DFT results

formula & symmetry & theory & result & experiment \\
\hline
SbAsO3 & P21 & rev-vdW-DF2 & formation energy -1.3 eV/atom & - \\
ZrH & P4/nmm & r²SCAN & volume 13 Å³/atom & ZrH (P42/mmc): volume = 13.01 Å³/atom (diffraction) \\
sodium telluride (NaTe) & No. 194 & r2SCAN+rVV10 & states at Fermi level 0.431 per eV per atom & - \\
CdNiF6 & P312 & r2SCAN+U & bulk modulus 63 GPa & - \\
BLuN2 & No. 166 & GGA-PBE & volume 13 Å³/atom & - \\
intermetallic Zr2Nb2MoAl & No. 63 & r²SCAN & density 7.16 g/cm³; cohesive energy 5.78 eV/atom; states at Fermi level 1.127 per eV per atom & - \\
Ag2Se4SiSr & No. 23 & HSE06 & computed band gap 1.0 eV & - \\
antiperovskite HLi3Se & - & r²SCAN & volume 12 Å³/atom & - \\